Simulation summary

Task: estimate the GGA-PBEsol result for SnSi5Ge6 [Pmm2].
Answer: unit-cell parameter a 3.981 angstrom, b-axis length 11.97 angstrom, c lattice constant 5.613 angstrom, mass per unit volume 4.316 g/cm^3, average nearest-neighbor distance ⟨d_NN⟩ 2.413 angstrom and shortest Ge–neighbor distance in the first coordination shell 2.384 angstrom

Task: estimate the HSEsol result for Mn2SeTe [C222] (+2% uniaxial strain along [001]).
Answer: maximum site-projected spin moment 4.255 Bohr magnetons

Q: What does PBE+D3(BJ) give for α-tellurium(IV) oxide (remark: doubtful: it includes the strain energy of another functional's geometry)?
A: The E_form is -1.10 eV/atom.
As measured, it has a formation enthalpy of -77.69 kcal/mol, or -1.123 eV/atom (298 K).

Task: estimate the PBE+D3(BJ) result for TiS2 (titanium disulphide) [P-3m1, trigonal] (-1.2% [1-100] uniaxial strain).
Answer: average DOS within approximately ±0.2 eV of the Fermi level 0.185 states/eV per atom, mean carrier speed at the Fermi energy 3.464 10⁵ m/s, strain energy per atom 1.129 meV atom⁻¹ and uniaxial stress (tension positive) -1.682 GPa

Task: estimate the GGA-PBE result for GaAlP2 [P-4m2, tetragonal].
Answer: E_form -0.52 eV/atom

Q: What does r2SCAN meta-GGA give for C15 Al2Ca?
A: The atomic volume is 21.2 Å³/atom.
As measured, it has a volume of 21.49 Å³/atom (diffraction).

Task: estimate the HSE06@PBE result for Sn4Ge4Te9S3 [P1, triclinic].
Answer: theoretical electronic band gap 0.75 eV

Q: What does DFT-LDA give for Co3PtSi4 [R3]?
A: The average DOS within approximately ±0.2 eV of the Fermi level is 0.414 states/eV per atom.

Task: estimate the HSE06@PBE result for NaCl-type potassium iodide (-0.5% [110] uniaxial strain).
Answer: theoretical electronic band gap 4.90 eV
Experiment gives unstrained KI (rocksalt, Fm-3m) a band gap of 6.2 eV.

Task: estimate the WC result for CaMg14Nb [P-6m2].
Answer: average DOS within approximately ±0.4 eV of the Fermi level 0.607 states/eV per atom

Task: estimate the DFT-LDA result for GeBi2Sb2Te7 [P3m1, trigonal].
Answer: theoretical electronic band gap 0.23 eV

Task: estimate the GGA-PBE result for AlGa4As5 [Cm, monoclinic] (+1% [010] uniaxial strain).
Answer: atomic volume 24.0 Å³/atom

Q: What does r2SCAN meta-GGA give for Cd3STe2 [I-4m2, tetragonal] ((100)-plane biaxial strain: +2%)?
A: The atomic volume is 32.4 Å³/atom.

Task: estimate the WC result for NiPdPtCo [P4mm, tetragonal].
Answer: net magnetic moment μ 0.82 μ_B/atom

Task: estimate the revTPSS result for Sn2Ag2Ni3Pd [Pm, monoclinic] (+1.5% biaxial (010) strain at constant perpendicular cell length).
Answer: average DOS within approximately ±0.2 eV of the Fermi level 0.608 states/eV per atom

Q: What does r2SCAN meta-GGA give for rock-salt CdTe [Fm-3m] (+1% biaxial strain in the (001) plane, other dimensions held) (remark: doubtful)?
A: The electronic DOS g(E_F) is 0.406 states/eV per atom.

Q: What does PET-MAD-S 1.6 (machine-learned potential) give for AlGaAsP [Pm, monoclinic] (-4.5% [010] uniaxial strain)?
A: The atomic volume is 21.1 Å³/atom.

Q: What does r2SCAN meta-GGA give for InSr2SbO6 [P4/mmm, tetragonal]?
A: The atomic volume is 13.7 Å³/atom.

Q: What does GGA-PBE give for TiVP2 [Imm2] (+0.8% biaxial strain in the (010) plane)?
A: The maximum first-shell bond length around phosphorus is 2.499 angstrom and the strain perpendicular to the (010) plane is -0.748 %.

Task: estimate the GGA-PBE result for willemite-II trisilicon tetranitride [I-43d, cubic] (+3% biaxial (001) strain at constant perpendicular cell length).
Answer: strain energy per atom 29.04 meV atom⁻¹ and mean in-plane stress σ_∥ (positive = tensile) 15.27 GPa

Q: What does GGA-PBEsol give for Zn3HgSe2Te2 [Pmm2, orthorhombic] (+1.5% uniaxial deformation along [100], cell otherwise fixed) (remark: doubtful: the gap is so narrow that the bands may be inverted)?
A: The direction-averaged hole mass m_h (harmonic mean) is 0.087 m₀.

Q: What does GGA-PBE give for InAlO3 [R-3c]?
A: The theoretical minimum direct energy gap is 2.205 eV.

Q: What does GGA-PBEsol give for Mg4GeSiO8 [I-4, tetragonal] (remark: doubtful)?
A: The direction-averaged hole mass m_h (harmonic mean) is 3.489 m₀.

Task: estimate the HSE06+D3(BJ) result for TiSiC2 [P3m1, trigonal] ((0001)-plane biaxial strain: -1%).
Answer: theoretical electronic band gap 1.84 eV

Task: estimate the GGA-PBEsol result for NbTaAg2O6 [R3, rhombohedral] ((0001)-plane biaxial strain: +1.2%).
Answer: unit-cell parameter a 5.541 angstrom, c lattice constant 13.65 angstrom, mass per unit volume 8.039 g/cm^3, average nearest-neighbor distance ⟨d_NN⟩ 2.027 angstrom, shortest Ag–neighbor distance in the first coordination shell 2.395 angstrom and maximum first-shell bond length around silver 2.400 angstrom

Q: What does HSE06@PBE give for YGe2SbTe5 [P3m1, trigonal] ((0001)-plane biaxial strain: +1.5%)?
A: The theoretical minimum direct energy gap is 0.771 eV.

Q: What does GGA-PBE give for PtAl2 (platinum dialuminide) [Fm-3m, cubic] (in the PtIn2 lattice)?
A: The frequency of the lowest Γ-point optical mode (negative values denote imaginary frequencies) is 98.57 cm-1.

Q: What does r2SCAN meta-GGA give for VHfCSi [R3m, rhombohedral]?
A: The mass per unit volume is 8.214 g/cm^3, the average nearest-neighbor distance ⟨d_NN⟩ is 2.251 angstrom, the unit-cell parameter a is 3.130 angstrom, the c lattice constant is 19.27 angstrom and the mean Hf-site bond distance (CN = 3) is 2.232 angstrom.

Task: estimate the GGA-PBEsol result for ScGaN2 [P-4m2, tetragonal].
Answer: theoretical minimum direct energy gap 2.774 eV

Task: estimate the GGA-PBEsol result for MoW2 [P-3m1, trigonal] ((0001)-plane biaxial strain: +1.5%).
Answer: frequency of the lowest Γ-point optical mode (negative values denote imaginary frequencies) 151.2 cm-1

Task: estimate the r2SCAN meta-GGA result for Sc5YN6 [Pmmm, orthorhombic] ((001)-plane biaxial strain: -3%).
Answer: unit-cell parameter a 3.136 angstrom, b-axis length 4.453 angstrom, c lattice constant 9.869 angstrom, mass per unit volume 4.792 g/cm^3, average nearest-neighbor distance ⟨d_NN⟩ 2.224 angstrom and shortest N–neighbor distance in the first coordination shell 2.219 angstrom

Task: estimate the PBE+U result for Li2CrMn2O7 [P-1].
Answer: net magnetic moment μ 0.67 μ_B/atom